We ran BLYP on β1-Cu3Al [Fm-3m] and found that its cell volume per atom is 13.1 Å^3/atom. When GaAl2BP4 [Pm] is calculated with DFT-LDA, the cell volume per atom is 17.6 Å^3/atom. We ran MS-B86bl on Mg₄AsPN₆ [Cm] and found that its cell volume per atom is 11.7 Å^3/atom. We ran vdW-DF on GeSiO₄ [Cmmm] and found that its cell volume per atom is 9.2 Å^3/atom. When spinel Sn3N4 [Fd-3m] is calculated with PET-OMat-S+D3(BJ) (machine-learned potential), the cell volume per atom is 13.3 Å^3/atom. We ran DFT-LDA on Au2ZnGeS4 [I-42m] and found that its cell volume per atom is 20.3 Å^3/atom. We ran r2SCAN meta-GGA on ZrIrSb [F-43m] (-2.4% biaxial strain in the (001) plane) and found that its cell volume per atom is 20.6 Å^3/atom. When Li4AgCl5 [R-3m] is calculated with HSE06 hybrid DFT, the cell volume per atom is 17.9 Å^3/atom. When BClBrI [P2₁/m] is calculated with r2SCAN+D3(BJ), the cell volume per atom is 32.8 Å^3/atom. We ran HISS on CuLa₂PS₅ [Ima2] and found that its cell volume per atom is 20.9 Å^3/atom. When GaPO₄ [I-4] (+0.5% uniaxial strain along [110]) is calculated with DFT (PBEsol), the cell volume per atom is 15.0 Å^3/atom. When unstrained GaPO4 (P3121) is measured, the volume is 12.60 Å³/atom (173 K, diffraction). When Sn₂CaSb [P4/mmm] (-4.5% biaxial strain in the (001) plane) is calculated with r2SCAN+D3(BJ), the cell volume per atom is 25.8 Å^3/atom.